Q: What does rev-vdW-DF2 give for Mg2Pt9Au (P4/mmm)?
A: The volume is 15.5 Å³ per atom.

Task: estimate the DFT (PBEsol) result for Al2InSc3N6 (Amm2) (+2.4% uniaxial strain along [010]).
Answer: volume 10.7 Å³ per atom

Task: estimate the HSE06 hybrid DFT result for FeV2Ti (Immm).
Answer: volume 12.9 Å³ per atom

Q: What does r2SCAN meta-GGA give for beta-cristobalite SiO2 (Fd-3m) (+4.5% uniaxial strain along [111])?
A: The volume is 17.3 Å³ per atom.
When unstrained SiO2 (Fd-3m) is measured, the volume is 15.04 Å³/atom (diffraction).

Q: What does OFR2 give for RuGe2 (P4/mmm)?
A: The volume is 16.0 Å³ per atom.

Task: estimate the HSE06 hybrid DFT result for AgBC4PN3 (R3m) (+1.2% uniaxial strain along [11-20]).
Answer: volume 20.9 Å³ per atom

Task: estimate the DFT (PBEsol) result for Pb2Sn2S3Te (Pmm2).
Answer: volume 26.8 Å³ per atom

Task: estimate the DFT (PBEsol) result for Cd2MgS2Se (I4mm).
Answer: volume 20.0 Å³ per atom

Task: estimate the r2SCAN meta-GGA result for Ag2YAsO4 (P2/m).
Answer: volume 13.7 Å³ per atom

Task: estimate the LAK result for SnMg7 (P-6m2).
Answer: volume 22.5 Å³ per atom

Task: estimate the BEEF-vdW result for Ga2Al2SSe5 (P-3m1).
Answer: volume 23.3 Å³ per atom

Q: What does DFT-LDA give for Sb4Te3 (R-3m) (-1.5% uniaxial strain along [11-20])?
A: The volume is 30.7 Å³ per atom.

Q: What does DFT-LDA give for γ-AlTi?
A: The volume is 15.4 Å³ per atom.

Task: estimate the vdW-DF3-opt1 result for In5Cu (P4/mmm) (-4.5% biaxial strain in the (100) plane).
Answer: volume 22.4 Å³ per atom

Q: What does DFT (PBEsol) give for CoAg6Al (P4/mmm) (+0.75% biaxial strain in the (001) plane)?
A: The volume is 15.7 Å³ per atom.

Q: What does DFT (PBE) give for CoMnSc (Amm2)?
A: The volume is 13.9 Å³ per atom.

Task: estimate the r2SCAN meta-GGA result for GaCoMoC (P-3m1).
Answer: volume 11.7 Å³ per atom

Q: What does DFT (PBEsol) give for AuNi2InSn4 (P-3m1)?
A: The volume is 20.3 Å³ per atom.

Q: What does r2SCAN meta-GGA give for CoMnV6 (Cmmm) (+1.5% biaxial strain in the (010) plane)?
A: The volume is 12.5 Å³ per atom.

Q: What does DFT (PBEsol) give for In2ZnMg3P2N8 (P1)?
A: The volume is 11.8 Å³ per atom.

Task: estimate the rev-vdW-DF2 result for GePbC2 (P3m1).
Answer: volume 15.5 Å³ per atom

Q: What does DFT (PBEsol) give for Fe2Sr3O4Cl2 (I4/mmm)?
A: The volume is 15.5 Å³ per atom.

Task: estimate the r2SCAN meta-GGA result for Ga2Sb4P5As (P3m1) (remark: doubtful: it relaxed to a cell whose proportions differ from the given one's by over 8%).
Answer: volume 30.2 Å³ per atom

Task: estimate the MACE-MPA-0 (machine-learned potential) result for Ag3Pd3CaSr2Ba3 (C2) (-2% biaxial strain in the (100) plane).
Answer: volume 30.6 Å³ per atom